Benchmark for Ag2PO3F (C2/c)

### Volume
| source | value | notes |
|---|---|---|
| r2SCAN | 13.43 Å³/atom | calculated |
| experiment | 13.63 Å³/atom | 293 K, diffraction |